Crystal & Symmetry & Case & lab value & Theory & Result \\
\hline
chalcopyrite MgSiP2 & - & [110] axis strained uniaxially by +1% & unstrained MgSiP2 (I-42d): volume 20.65 Å³/atom (diffraction) & BLYP & volume per atom 22 Å3/atom \\
Ca2MnO3 & Immm & at the lattice parameters of Ca2CuO3 & - & CHGNet 0.3.0 (machine-learned potential) & frequency of the lowest Γ-point optical mode (negative values denote imaginary frequencies) 67.08 1/cm \\
CoAl & R-3m & - & - & DFT (LDA) & DOS near E_F (about ±0.4 eV) 0.510 states/eV per atom \\
Cu2GeS3 & P31m & - & - & SOGGA & volume per atom 18 Å3/atom \\